Computed values

Compound	Symmetry	System	Method	Result	expt.
Ti6Pt7Al16	Fm-3m	Zr substituting for Ti, 1 in 6	r2SCAN+SOC	DOS within ~0.4 eV of E_F 0.280 states/eV per atom	-
trigonal CoIr2Sc3	P-3m1	neutral iridium vacancy defect (Vac_{Ir}) (site 1 of 3), 36-atom supercell	vdW-DF2	DOS within ~0.4 eV of E_F 0.451 states/eV per atom; DOS spin polarization near E_F 3.23 %; total spin magnetic moment of the cell 0.421 μB; maximum spin magnetic moment on a single atom 0.130 μB	-
orthorhombic GaAlZn4Hf10	Cmmm	-	r2SCAN+rVV10	DOS within ~0.4 eV of E_F 0.754 states/eV per atom; mixing energy relative to Hf5Zn2Al and Hf5Zn2Ga in the I4/mmm structure 0.546 meV per atom	-
Co4N	Pm-3m	-	DFT-r2SCAN	DOS within ~0.4 eV of E_F 0.869 states/eV per atom; DOS spin polarization near E_F -78.48 %; maximum spin magnetic moment on a single atom 2.099 μB	Co4N (Pm-3m): ordered moment = 1.75 μB (film, for Co, 17 K, polarised neutron reflectivity at 0.5 T)
tetragonal BiPt9Hf2	P4/mmm	neutral platinum vacancy defect (Vac_{Pt}) (site 2 of 4), 24-atom supercell	r2SCAN+SOC	DOS within ~0.4 eV of E_F 0.413 states/eV per atom	-
orthorhombic Al2GaNiRh2Ti3	Amm2	neutral interstitial nitrogen (N_{i}), 27-atom supercell	SG4	DOS within ~0.4 eV of E_F 0.579 states/eV per atom	-
tetragonal InPd14Mg	P4/mmm	neutral palladium vacancy defect (Vac_{Pd}) (site 1 of 5), 32-atom supercell	DFT-r2SCAN	DOS within ~0.4 eV of E_F 1.059 states/eV per atom	-
WC-type ruthenium monoboride	-	magnesium-for-ruthenium substitution (Mg_{Ru}), site fraction 1/18	DFT-HSE06	DOS within ~0.4 eV of E_F 0.192 states/eV per atom	-
rhombohedral ZrYP2	R-3m	neutral interstitial zirconium (Zr_{i}), 28-atom supercell	HISS	DOS within ~0.4 eV of E_F 0.298 states/eV per atom	-
trigonal Mo3NbSe6Te2	P3m1	-	MS-B86bl	DOS within ~0.4 eV of E_F 0.263 states/eV per atom	-
monoclinic Sc5MgSe6	C2/m	-	DFT-r2SCAN	DOS within ~0.4 eV of E_F 0.546 states/eV per atom	-
tetragonal GaPt6Hf	P4/mmm	-	DFT-PBEsol	DOS within ~0.4 eV of E_F 0.479 states/eV per atom	-
tetragonal Al5Pd	I4/mcm	neutral interstitial nitrogen (N_{i}), 48-atom supercell	DFT-HSE06	DOS within ~0.4 eV of E_F 0.209 states/eV per atom	-
rhombohedral ScYSb2	R-3m	-	SCAN+rVV10	DOS within ~0.4 eV of E_F 0.153 states/eV per atom	-
trigonal Zr5Te6	P-3m1	lutetium-for-zirconium substitution (Lu_{Zr}) (site 1 of 4), site fraction 1/15	r2SCAN+SOC	DOS within ~0.4 eV of E_F 0.594 states/eV per atom	-
tetragonal BiAg4Sr2Sb3	P-4m2	lead-for-antimony substitution (Pb_{Sb}) (4-fold site), site fraction 1/12	DFT-r2SCAN	DOS within ~0.4 eV of E_F 0.237 states/eV per atom	-
monoclinic SnGe6Si	Cm	-	r2SCAN+SOC	DOS within ~0.4 eV of E_F 0.033 states/eV per atom	-
tetragonal AuNi3La2As4	P-4m2	neutral nickel-on-lanthanum antisite (Ni_{La}), 30-atom supercell	DFT-PBEsol	DOS within ~0.4 eV of E_F 0.473 states/eV per atom	-
tetragonal Al2GaZr	P4/mmm	hafnium-for-zirconium substitution (Hf_{Zr}), site fraction 1/8	DFT-HSE06	DOS within ~0.4 eV of E_F 0.355 states/eV per atom	-
tetragonal Ag3Au12Pd	P4/mmm	neutral gold vacancy defect (Vac_{Au}) (site 5 of 5), 32-atom supercell	DFT-HSE06	DOS within ~0.4 eV of E_F 0.251 states/eV per atom	-
tetragonal CuCa2N2	I4/mmm	cadmium-for-copper substitution (Cd_{Cu}), site fraction 1/9	DFT-r2SCAN	DOS within ~0.4 eV of E_F 0.565 states/eV per atom	-
Zr6MnIn2	P-62m	neutral Mn-on-In antisite, 27-atom cell	DFT-r2SCAN	DOS within ~0.4 eV of E_F 1.126 states/eV per atom	-
rhombohedral SnGe5Si8	R3m	neutral interstitial germanium (Ge_{i}), 42-atom supercell	optB88-vdW	DOS within ~0.4 eV of E_F 0.128 states/eV per atom	-
tetragonal AlLa2Ge2	P4/mbm	neutral interstitial hydrogen (H_{i}), 30-atom supercell	DFT-PBEsol	DOS within ~0.4 eV of E_F 0.494 states/eV per atom	-